Computed values

Task: estimate the r2SCAN+D3(BJ) result for W2Re3S6Se4 (Cm) (at 8 GPa).
Answer: a-axis lattice constant 14.93 Å, unit cell dimension b 3.111 Å, lattice constant c 10.97 Å, crystal density 9.395 g/cm³, ⟨dNN⟩ 2.392 Å and minimum first-shell coordination distance d_min of Se 2.432 Å

Q: What does MACE-MPA-0 (machine-learned potential) give for HfCuGa intermetallic (P6̄2m)?
A: The lowest zone-center optical phonon frequency (negative if imaginary) is 83.27 cm^-1.

Task: estimate the MACE-MPA-0 (machine-learned potential) result for Ga₄Al₂As₃Sb₃ (P3m1).
Answer: Hill shear modulus 25.90 GPa, Young's modulus (Voigt–Reuss–Hill average) 66.85 GPa, elastic stiffness coefficient c11 93.75 GPa, elastic stiffness coefficient c12 35.08 GPa, elastic stiffness coefficient c13 29.08 GPa and elastic stiffness coefficient c33 104.9 GPa

Q: What does DFT-r2SCAN give for 1T-molybdenum(IV) selenide?
A: The spectral reflectance at 589 nm is 43.52 %, the index of refraction at 589 nm is 2.660, the extinction coefficient κ (λ = 589 nm) is 2.333, the index of refraction at 193 nm is 1.486 and the extinction coefficient κ (λ = 193 nm) is 1.852.
Measurements on MoSe2 (2H, P63/mmc) find a refractive index of 4.83 (at 750 nm, Kramers-Kronig reflectivity).

Task: estimate the DFT-r2SCAN result for SrNiCuAu intermetallic (Pm) (-0.5% biaxial strain in the (100) plane).
Answer: calculated energy band gap 0.00 eV

Task: estimate the optPBE-vdW result for KMg₄As₃ (potassium magnesium arsenide) (P4/mmm).
Answer: V/N 25.8 Å³ per atom

Q: What does DFT-HSE06 give for ScCoAlGa intermetallic (Cmc2₁)?
A: The E_f is -0.44 eV atom⁻¹.

Q: What does DFT (LDA) give for Au8In (I4/mmm) (remark: doubtful)?
A: The near-Fermi-level density of states (DOS, window half-width ≈ 0.2 eV) is 0.337 states/eV per atom.

Task: estimate the revTPSS result for Mo₂VSe₂Te₄ (P3m1) (+1% biaxial strain in the (0001) plane).
Answer: largest atomic spin magnetic moment 1.129 μB

Task: estimate the PBEsol+DMFT result for CdRuNi2C (P4/mmm).
Answer: highest long-lived on-site d-electron moment in the paramagnetic (PM) phase 0.107 μB, maximum equal-time d-shell moment 1.473 μB and effective mass enhancement 1.401

Q: What does DFT-HSE06 give for UMn₂ intermetallic (Cmcm)?
A: The near-Fermi-level density of states (DOS, window half-width ≈ 0.4 eV) is 0.822 states/eV per atom.

Task: estimate the HSE06+D3(BJ) result for SbSe (Imm2) (-1.5% biaxial strain in the (010) plane) (remark: doubtful: the k-mesh, or the interpolation on it, may be too coarse).
Answer: near-Fermi-level density of states (DOS, window half-width ≈ 0.2 eV) 0.035 states/eV per atom

Task: estimate the DFT-HSE06 result for CoFe2Zn (P4mm).
Answer: net spin moment 1.91 μB/atom

Q: What does PET-MAD-S 1.6 (machine-learned potential) give for TiMoRu2 (P4/mmm) (-0.8% biaxial strain in the (100) plane)?
A: The E_strain is 2.000 meV/atom and the mean in-plane stress σ∥ (positive = tensile) is -2.735 GPa.

Task: estimate the BLYP result for SnHg₃S₄ (tin mercury sulfide) (P4̄3m) (remark: doubtful).
Answer: direction-averaged optical dielectric constant 10.51 and direction-averaged n(0) 3.241

Task: estimate the GAM result for Co₂Pd₅Cu intermetallic (I4/mmm).
Answer: V/N 14.6 Å³ per atom

Q: What does vdW-DF3-opt1 give for Cs₂AlH₄F (P4/mmm) (remark: doubtful: it includes the strain energy of another functional's geometry)?
A: The E_f is -0.93 eV atom⁻¹.

Q: What does DFT-PBEsol give for MnRh₅Ni₂ intermetallic (I4/mmm)?
A: The near-Fermi-level density of states (DOS, window half-width ≈ 0.2 eV) is 1.394 states/eV per atom, the near-EF spin polarization is 20.35 % and the largest atomic spin magnetic moment is 2.615 μB.

Task: estimate the TASK result for La₂YScO₆ (lanthanum yttrium scandium oxide) (P2₁/c) (+1.6% biaxial strain in the (001) plane).
Answer: calculated lowest direct band-gap energy E_dir 5.407 eV

Q: What does DFT (LDA) give for RuCo₃Si₈ (ruthenium cobalt silicide) (Cmmm)?
A: The near-Fermi-level density of states (DOS, window half-width ≈ 0.4 eV) is 0.412 states/eV per atom.

Q: What does DFT-HSE06 give for UPdSn intermetallic (P6₃/mmc)?
A: The near-Fermi-level density of states (DOS, window half-width ≈ 0.2 eV) is 0.317 states/eV per atom, the near-EF spin polarization is 5.95 % and the largest atomic spin magnetic moment is 2.542 μB.
Measurements on UPdSn (GaGeLi type, P63mc) find an ordered moment of 2 μB (for U, approximate value).

Q: What does optPBE-vdW give for V₃MnIr₄ intermetallic (Cmmm) (remark: doubtful)?
A: The near-Fermi-level density of states (DOS, window half-width ≈ 0.2 eV) is 0.863 states/eV per atom, the near-EF spin polarization is -13.22 % and the largest atomic spin magnetic moment is 2.326 μB.

Q: What does MACE-MPA-0 (machine-learned potential) give for ZrAu₄ intermetallic (I4/m) (+1% biaxial strain in the (001) plane)?
A: The E_strain is 1.109 meV/atom and the mean in-plane stress σ∥ (positive = tensile) is 0.942 GPa.

Q: What does rVV10 give for SiF4 (C2/c)?
A: The V/N is 13.9 Å³ per atom.
As measured, SiF4 (I-43m) has a volume of 15.83 Å³/atom (diffraction).

Task: estimate the PET-OMat-S (machine-learned potential) result for Mg8S3Se4Te (P4/mmm).
Answer: E_f -1.21 eV atom⁻¹

Q: What does DFT (LDA) give for C28H14O6 (P21/c)?
A: The electron effective mass m* is 2.55 m₀.

Task: estimate the DFT-PBEsol result for CdMoIr2 (P4/mmm).
Answer: elastic stiffness coefficient c13 173.6 GPa, elastic stiffness coefficient c33 330.3 GPa, elastic stiffness coefficient c44 118.7 GPa, νH 0.292, longitudinal acoustic velocity (polycrystalline average) 4.937 km/s and transverse elastic wave velocity in the polycrystal 2.676 km/s

Q: What does r2SCAN+rVV10 give for Nb₃Ru₅Cu₄ intermetallic (Pmmm)?
A: The E_f is -0.11 eV atom⁻¹.

Task: estimate the DFT (LDA) result for D019 Fe3Ge (P63/mmc) (+1.2% uniaxial strain along [0001]).
Answer: net spin moment 1.47 μB/atom
Experiment gives unstrained Fe3Ge (hexagonal D0_19 (ε), P63/mmc) a saturation moment per atom of 1.65 μB (0 K).

Q: What does PET-OMat-S (machine-learned potential) give for La₆InSe₈ (lanthanum indium selenide) (Fm3̄m)?
A: The longitudinal acoustic velocity (polycrystalline average) is 3.905 km/s, the transverse elastic wave velocity in the polycrystal is 2.081 km/s and the Debye temperature ΘD from the average sound velocity is 222.2 K.

Task: estimate the vdW-DF3-opt1 result for 1T-titanium(IV) selenide (P3̄m1).
Answer: near-Fermi-level density of states (DOS, window half-width ≈ 0.2 eV) 0.311 states/eV per atom and avg. Fermi velocity vF 3.459 10⁵ m/s

Q: What does DFT-r2SCAN give for platinum (R3̄m) (-2% biaxial strain in the (0001) plane)?
A: The a-axis lattice constant is 2.693 Å, the lattice constant c is 21.63 Å, the crystal density is 21.47 g/cm³, the ⟨dNN⟩ is 2.693 Å, the minimum first-shell coordination distance d_min of Pt is 2.693 Å and the distance from Pt to its farthest first-shell neighbor is 2.873 Å.
Measurements on unstrained Pt (native platinum, Fm-3m) find a density of 21.45 g/cm³.